| crystal | space group | system | experimental value | method | remark | result |
|---|---|---|---|---|---|---|
| GeSiO4 | Cm | Cm order with 25% unlike pairs | - | PBEsol+D3 | doubtful: it includes the strain energy of another functional's geometry | ΔE_f -2.08 eV/atom |
| RuNiAl₄ | R-3m | - | - | DFT (PBEsol) | - | ΔE_f -0.34 eV/atom |
| potassium ozonide | I4/mcm | - | - | DFT (PBE) | doubtful: the average over energy may be far from the value at the Fermi level itself, and can even change the other way | average DOS within approximately ±0.4 eV of the Fermi level 0.662 states/eV per atom |
| silicon-III | - | +3% equibiaxial strain in (001) | unstrained Si (diamond, Fd-3m): highest zone-centre phonon = 520.2 cm⁻¹ (single crystal, 298 K, Raman scattering) | EDIP (force field) | without LO-TO splitting | highest optical phonon frequency at Γ 565 cm⁻¹ |
| TiWAl4 | F222 | - | - | PET-OMat-S (machine-learned potential) | - | average volume per atom 15.9 Å³/atom |
| copper gallium sulfide | P6₃/mmc | - | CuGaS2 (chalcopyrite, I-42d): highest zone-centre phonon = 372 cm⁻¹ (Raman spectroscopy) | DFT (PBEsol) | without LO-TO splitting | highest optical phonon frequency at Γ 460 cm⁻¹ |
| MgSnAs2 | I-42d | on the lattice of MgGeAs2 | - | DFT (r2SCAN) | - | bulk modulus B 85 GPa |
| NaHZnSiO₄ | P2₁2₁2₁ | - | - | PBE+D3(BJ) | - | electron effective mass m* 0.44 mₑ |
| Fe2PtNi | Pmmm | - | - | DFT (PBEsol) | - | average DOS within approximately ±0.2 eV of the Fermi level 0.633 states/eV per atom; Fermi velocity averaged over the Fermi surface 4.072 10⁵ m/s; spin polarisation of the electronic states near the Fermi level -40.41 %; max. atomic spin moment m_s 2.670 μ_B |
| ScAlSi₂O₇ | C2 | -0.75% equibiaxial strain in (100) | - | hybrid DFT (HSE06) | - | calculated direct band gap 6.549 eV |
| FeMn | Pm-3m | - | - | rev-vdW-DF2 | - | average DOS within approximately ±0.2 eV of the Fermi level 1.203 states/eV per atom; Fermi velocity averaged over the Fermi surface 2.992 10⁵ m/s; spin polarisation of the electronic states near the Fermi level 52.61 %; max. atomic spin moment m_s 1.610 μ_B |
| ScNi₆AsP₃ | P-6m2 | under uniaxial strain of -1.2% in the [0001] direction | - | WC | - | average DOS within approximately ±0.4 eV of the Fermi level 0.540 states/eV per atom; total energy per atom referenced to zero strain 0.894 meV atom⁻¹; uniaxial stress (tension positive) -1.804 GPa |
| Zn₃As₂O₈ | C2/c | - | - | DFT (PBE) | - | electron effective mass m* 0.36 mₑ |
| Co₂PdSi₆ | Immm | - | - | DFT (PBE) | - | volumetric mass density 5.223 g/cm3; average nearest-neighbour interatomic distance 2.344 Å; a 3.829 Å; unit-cell edge length b 5.696 Å; c-axis length 11.45 Å; ⟨d⟩ from the Pd site to its 8 NNs 2.494 Å |
| YAlSi₂O₇ | C2 | - | - | DFT (PBE) | - | average volume per atom 11.2 Å³/atom |
| LaAlO3 | Imma | - | LaAlO3 (perovskite): band gap = 5.6 eV (d-state bandgap) | PBE0@PBE | - | calculated band gap 6.29 eV |
| TaRuIrCo | Pmmm | - | - | vdW-DF-cx | doubtful: it includes the strain energy of another functional's geometry | ΔE_f -0.39 eV/atom |
| high quartz (silica) | - | - | SiO2 (phase not stated): formation enthalpy = -911 kJ/mol (298 K, crystalline) | PBE+D3(BJ) | - | ΔE_f -2.66 eV/atom |
| AgBr | F-43m | +0.5% biaxial strain in the (001) plane | unstrained AgBr (Fm-3m): volume = 24.04 Å³/atom (diffraction) | PBEsol+D3(BJ) | - | average volume per atom 27.9 Å³/atom |
| K₂SnGeCl₆ | Pm | - | - | DFT (r2SCAN) | - | electron effective mass m* 1.71 mₑ |
| InGa₃Se₃S | P3m1 | under uniaxial strain of +3% in the [1-100] direction | - | r2SCAN+rVV10 | - | calculated direct band gap 0.838 eV |
| wurtzite BeS | P63mc | - | - | DFT (PBEsol) | - | static k value 7.2 |
| InGaS₃ | R32 | -0.8% equibiaxial strain in (0001) | unstrained InGaS3 (P61): band gap = 2.73 eV (imaging spectroscopic ellipsometry) | HSE06@PBE | - | calculated band gap 1.40 eV |
| vacancy-ordered double perovskite Cs2WCl6 | Fm-3m | - | - | r2SCAN+rVV10 | - | average DOS within approximately ±0.2 eV of the Fermi level 1.399 states/eV per atom |
| ordered RbCl₀.₈I₀.₂ | P4/mmm | - | - | DFT (PBE) | without LO-TO splitting | highest optical phonon frequency at Γ 153 cm⁻¹ |
| TiNbAl4 | Amm2 | - | - | DFT (PBE) | - | ΔE_f -0.34 eV/atom |
| CuPbO2 | - | sheet | - | DFT (PBE) | doubtful | work function φ 3.94 eV |
| NaHg3 | Pm-3m | - | - | PBEsol+D3(BJ) | - | ΔE_f -0.22 eV/atom |
| Li₃Pd | I4/mmm | - | - | DFT (PBEsol) | doubtful | Fermi velocity averaged over the Fermi surface 6.922 10⁵ m/s |
| InGaNAs | R3m | +2% equibiaxial strain in (11-20) | - | PET-OMat-S (machine-learned potential) | - | total energy per atom referenced to zero strain 3.637 meV atom⁻¹; mean in-plane normal stress in the tension-positive convention 1.371 GPa |
| TiNbCSi | R3m | - | - | DFT (PBE) | - | ΔE_f -0.61 eV/atom |
| α-aluminum hydride | - | - | optical gap = 3.72 eV (powder, UV-vis diffuse reflectance absorption edge) | HSE06@PBE | - | calculated direct band gap 3.809 eV |